First-principles data

When scheelite-type VLuO4 (under biaxial strain of +0.5% in the (110) plane) is calculated with PET-MAD-S 1.6 (machine-learned potential), the mean atomic volume is 11.4 Å^3/atom. In the lab, unstrained VLuO4 (I41/amd) shows a volume of 12.80 Å³/atom (298 K, diffraction).

When zinc-blende AlSb is calculated with DFT-PBEsol, the mean atomic volume is 29.2 Å^3/atom. As measured, it has a volume of 28.86 Å³/atom (diffraction).

We ran PET-OMAD-S (machine-learned potential) on orthorhombic Mo5Nb in Cmmm, #65 and found that its mean atomic volume is 15.6 Å^3/atom.

We ran DFT-PBEsol on orthorhombic CuRuY in Imma, #74 (under biaxial strain of -1% in the (001) plane) and found that its mean atomic volume is 16.4 Å^3/atom.